Computed values

When ordered Al0.25Ga0.75N [Cm] is calculated with GGA-PBEsol, the volume per atom is 11.1 A^3/atom. In the lab, CaSnO3 (R-3) shows a volume of 13.29 Å³/atom (diffraction). We ran GGA-PBEsol on ilmenite-type CaSnO3 and found that its volume per atom is 13.4 A^3/atom. We ran GGA-PBE on YSc3Ga2N6 [Pmm2] and found that its volume per atom is 11.6 A^3/atom. When ReGe2 [C2/m] is calculated with r2SCAN meta-GGA, the volume per atom is 16.1 A^3/atom. In the lab, CuGaI4 (I-4) shows a volume of 35.91 Å³/atom (diffraction). We ran PBE+D3(BJ) on CuGaI4 [C2/m] and found that its volume per atom is 30.5 A^3/atom. When Na5Cl3Br2 [C2/m] is calculated with GGA-PBEsol, the volume per atom is 23.5 A^3/atom. When TiSn2SiO8 [P3m1] is calculated with PBE+U, the volume per atom is 25.7 A^3/atom. When MgCdCl2Br2 [Cm] is calculated with PET-OMAD-S+D3(BJ) (machine-learned potential), the volume per atom is 24.1 A^3/atom. We ran GGA-PBEsol on Ru3RhCo2Al6 [P2/m] and found that its volume per atom is 12.6 A^3/atom. When ordered In0.5Ga0.5S0.75Se0.25 [Pm] is calculated with GGA-PBEsol, the volume per atom is 21.8 A^3/atom. When NbWS2Se2 [Pm] is calculated with GFN1-xTB (tight binding), the volume per atom is 17.3 A^3/atom. Experimentally, LaTiO3 (Pnma) has a volume of 12.52 Å³/atom (diffraction). We ran SevenNet-l3i5 (machine-learned potential) on orthorhombic LaTiO3 [Pnma] and found that its volume per atom is 12.5 A^3/atom.